## Ge₂HfSn (11-20) (R3m, No. 160), film 6.5 angstroms in thickness
DFT (LDA) results
remark: doubtful: the cells may differ in a second way, such as a distortion that only some of them made, so their differences needn't come from the stated change
workfunction: 4.5 eV

## CrB-type BV (001), film 8.9 angstroms in thickness
DFT-PBEsol results
workfunction: 4.0 eV

## TaWSe4 (Cm), sheet, 1 layer
DFT-PBEsol results
workfunction: 5.3 eV

## AgCa (001) (Cmcm, No. 63), film 4.6 angstroms in thickness
DFT (LDA) results
workfunction: 3.4 eV

## epsilon-Ti2N (P42/mnm), (001) surface, 7.6 Å film
RPBE results
workfunction: 2.5 eV

## AlNi, (001)-oriented slab, slab thickness of about 10 Å, surface indexed in the ordered cell
DFT-PBE results
workfunction: 3.8 eV

## CuZnSn (Fmmm), (110) surface, 4.5 Å film
DFT-PBE results
workfunction: 4.5 eV

## IrO₂, (100)-oriented slab, t ≈ 11 Å, outermost O atoms replaced with Se
DFT-PBE results
workfunction: 4.9 eV

## NiO (110) (Fm-3m, No. 225), film 4.5 angstroms in thickness
DFT-PBE results
remark: not the ground state
workfunction: 4.7 eV
experiment: NiO (NaCl type, Fm-3m): work function 5.55 eV

## CuO₄Sr₂, (001)-oriented slab, slab thickness of about 12 Å, surface indexed in the ordered cell
DFT-HSE06 results
remark: doubtful: this k-mesh is coarse for a metal
workfunction: 4.2 eV

## CN₂Zr₃ (10-10) (P-3m1, No. 164), film 5.6 angstroms in thickness
DFT-PBEsol results
workfunction: 3.6 eV

## Se₄SnZr, 2D sheet
DFT-PBE results
remark: doubtful
workfunction: 5.8 eV

## CoSiV (010) (Pnma, No. 62), film 3.5 angstroms in thickness
DFT-r2SCAN results
workfunction: 4.6 eV

## Al₂NiRu, (110)-oriented slab, with a thickness of about 10 Å
DFT-PBE results
workfunction: 4.8 eV

## Ge₂S₄Se₃Sn₂Te, 2D sheet
PBE+D3(BJ) results
remark: doubtful
workfunction: 5.2 eV

## fluorite-type CoSi2 (Fm-3m), (111) surface, 15.3 Å film
WC results
workfunction: 5.1 eV
experiment: CoSi2 (Fm-3m): work function 4.4 eV

## TiNiSi-type CoMnSi (010), film 3.6 angstroms in thickness
DFT-PBEsol results
workfunction: 4.6 eV

## IrO₄Sn (110) (I4₁md, No. 109), film 6.9 angstroms in thickness
DFT-PBEsol results
workfunction: 6.3 eV

## rock-salt NZr (110) (Fm-3m, No. 225), film 14.5 angstroms in thickness
DFT-PBEsol results
workfunction: 2.9 eV
experiment: NZr (Fm-3m): work function 3.9 eV

## CdS₂Sn (110) (P4/mmm, No. 123), film 5.6 angstroms in thickness
PBE+D3(BJ) results
workfunction: 4.2 eV

## W2MoSi4Ge2 (C2), (001) surface, 13.4 Å film
DFT-PBEsol results
workfunction: 4.4 eV

## MoPt₂ (001) (Immm, No. 71), film 8.4 angstroms in thickness
DFT-PBE results
workfunction: 5.4 eV

## CoNiSi4 (C2/m), (100) surface, 6.2 Å film
DFT (LDA) results
workfunction: 5.1 eV

## bcc Fe (110) (Im-3m, No. 229), film 7.9 angstroms in thickness
DFT-PBEsol results
workfunction: 5.0 eV
experiment: work function 5.12 eV ((110) face)

## AgCu4Al5 (Cm), (010) surface, 6.1 Å film
DFT-r2SCAN results
workfunction: 4.7 eV

## NbS₂Se₂W (Pm, No. 6), 2D sheet, thickness 1 layer
PBE+D3(BJ) results
workfunction: 5.5 eV

## MoS₂Se₂W, chlorine-on-selenium substitution (Cl_Se) in a sheet, in-plane strain εxx = εyy = +2.25%, 25% Cl
DFT-PBEsol results
remark: doubtful
workfunction: 4.1 eV

## Al₅Ni₂PtRu₂ (110) (P4/mmm, No. 123), film 4.3 angstroms in thickness
DFT-PBEsol results
workfunction: 4.9 eV

## PtRu₅ (010) (Pmmn, No. 59), film 19.3 angstroms in thickness
DFT-PBEsol results
workfunction: 5.3 eV

## NbS₂, neutral sulfur vacancy defect (Vac_S) in a sheet, simulation box of 36 atoms
DFT (LDA) results
workfunction: 6.1 eV

## AlTa (11-20) (R-3m, No. 166), film 4.4 angstroms in thickness
DFT-PBE results
workfunction: 3.9 eV

## fcc Cu (311), film 10.8 angstroms in thickness
DFT-r2SCAN results
workfunction: 4.4 eV
experiment: work function 4.42 eV ((311) face)